DFT results

Formula	Space group	Case	Functional	Remark	Volume [Å³/atom]	observed
rhombohedral KNbO3	-	+2% uniaxial strain along [11-20]	CHGNet 0.3.0 (machine-learned potential)	-	13.8	unstrained KNbO3 (P4mm): volume = 12.98 Å³/atom (diffraction)
cubic Ba2RuTaO6	Fm-3m, cubic	+3% uniaxial strain along [001]	PET-OMat-S (machine-learned potential)	-	13.9	-
orthorhombic W3MoS8	Imm2, orthorhombic	+1.5% biaxial strain in the (010) plane	GFN1-xTB (tight binding)	-	17.6	-
monoclinic ZrTaNb4N6	C2/m, monoclinic	+1% biaxial strain in the (100) plane	PET-OMat-S (machine-learned potential)	-	11.3	-
HfSn3O8	Cm	-	MACE-MPA-0+D3(BJ) (machine-learned potential)	-	14.3	-
orthorhombic PbSnO2	Cmc2_1, orthorhombic	at 1.5 GPa	r2SCAN+rVV10	-	17.2	-
trigonal Sn3O	P312, trigonal	-	MACE-MPA-0 (machine-learned potential)	-	24.0	-
tetragonal TiCuAl	I4mm, tetragonal	-	PET-OMat-S (machine-learned potential)	-	14.6	-
anatase-type ZrO2	I4_1/amd, tetragonal	+1.5% biaxial strain in the (001) plane	rigid-ion Morse (force field)	-	14.5	unstrained ZrO2 (P21/c): volume = 11.88 Å³/atom (diffraction)
hexagonal NiHI	P6_3/mmc, hexagonal	-1.5% uniaxial strain along [0001]	GGA-PBE	-	17.9	-
hexagonal BaTiS3	P6_3/mmc, hexagonal	-	GGA-PBE	-	23.3	volume = 22.92 Å³/atom (diffraction)
cubic AuIn2	Fm-3m, cubic	-	GGA-PBEsol	-	23.3	volume = 22.91 Å³/atom (diffraction)
portlandite (CaH2O2)	-	+3% biaxial strain in the (0001) plane	r2SCAN+D4	-	11.0	unstrained CaH2O2 (P-3m1): volume = 11.04 Å³/atom (diffraction)
ReNBr	P-6m2	-	LDA	-	13.6	-
tetragonal MnFeNi6	P4/mmm, tetragonal	-	MACE-MPA-0 (machine-learned potential)	-	11.3	-
KScNb2O6	P4/mmm	-	GGA-PBE	-	12.8	-
C14 Laves phase TiFe2	P6_3/mmc, hexagonal	-1% biaxial strain in the (11-20) plane	GGA-PBEsol	-	11.7	unstrained TiFe2 (P63/mmc): volume = 13.00 Å³/atom (diffraction)
tetragonal Mn2SeTe	P-4m2, tetragonal	-	GGA-PBE	not the ground state	29.2	-
hexagonal In2GaAlSe6	P-6m2, hexagonal	-	PET-MAD-S 1.6+D3(BJ) (machine-learned potential)	-	24.2	-
tetragonal In3GaTe4	I422, tetragonal	at 1 GPa	MACE-MPA-0 (machine-learned potential)	-	31.2	-
MgCu2-type BaRh2	-	-	GGA-PBEsol	doubtful	19.5	-
Cs2RbAsBr6	Fm-3m	+1% biaxial strain in the (001) plane	GGA-PBEsol	-	39.7	-
Ti2Hf3Nb2C7	Imm2	-	MACE-MPA-0 (machine-learned potential)	-	11.6	-
SiGe	P-6m2	-	Tersoff (force field)	-	21.3	-
A15 Cr3Pt	-	started as Pm-3n	GGA-PBEsol	-	12.3	volume = 13.08 Å³/atom (diffraction)
monoclinic Ni3PdGe4	Pm, monoclinic	-	SevenNet-0 (machine-learned potential)	-	14.4	-
Ag6InSn	P4/mmm	-	GGA-PBE	-	19.2	-
LuLaIr6B4	P6/mmm	-1.5% uniaxial strain along [0001]	PET-OMat-S (machine-learned potential)	-	13.7	-
ZrCrN2	P4/mmm	-	r²SCAN	-	10.9	-
vysotskite (PdS)	P42/m	-	r²SCAN	-	17.4	volume = 17.08 Å³/atom (diffraction)
monoclinic PtPdNi2Si4	Pm, monoclinic	-1% biaxial strain in the (100) plane	GGA-PBE	-	13.5	-
tetragonal RbCuMnS2	I-4m2, tetragonal	-	SevenNet-l3i5 (machine-learned potential)	-	22.1	-